Simulation summary

With DFT (PBEsol), we obtain for CaMgGa3 [I-4m2] a volume of 20.3 Å³/atom.
Calculations on In₅SnSbAs₂Te [#1] with DFT (PBEsol) yield a volume of 32.4 Å³/atom.
Calculations on YbPd3Pt2 [Cmmm] with SevenNet-0 (machine-learned potential) yield a volume of 18.3 Å³/atom.
Calculations on Sc₄GeBiTe₂ [#10] with r2SCAN+SOC yield a volume of 24.9 Å³/atom.
With HSE06 hybrid DFT, we obtain for Ca₂ZnNSb [#11] a volume of 22.1 Å³/atom.
Calculations on LaY₅C₃Se₃ [#8] with DFT (PBEsol) yield a volume of 20.2 Å³/atom.
With SevenNet-0 (machine-learned potential), we obtain for Sc₂Si₂O₇ [#14] a volume of 11.7 Å³/atom. Experimentally, Sc2Si2O7 (C2/m) has a volume of 11.47 Å³/atom (diffraction).
Calculations on Ba₂IrNiZn₆ [#166] with MACE-MPA-0 (machine-learned potential) yield a volume of 22.4 Å³/atom.
Calculations on In₄GaPAs₄ [#8] with r2SCAN+rVV10 yield a volume of 26.4 Å³/atom.
With DFT (PBEsol), we obtain for Cu4Sn2Te5S [P1] a volume of 26.4 Å³/atom.
Calculations on Mg₂Zr₂PdPt₃ [#44] with HSE06 hybrid DFT yield a volume of 17.8 Å³/atom.
With rVV10, we obtain for HfPt₃Se₈ [#12] a volume of 23.6 Å³/atom.
Calculations on V₁₀Co [#12] with r2SCAN+rVV10 yield a volume of 12.8 Å³/atom.
With HSE06 hybrid DFT, we obtain for SrCl₄ [#2] a volume of 31.5 Å³/atom.
Calculations on HfZrAg [P4/mmm] with r2SCAN meta-GGA yield a volume of 20.9 Å³/atom.
With PET-OMat-S (machine-learned potential), we obtain for ZrTaTiWC₄ [#8] a volume of 11.2 Å³/atom.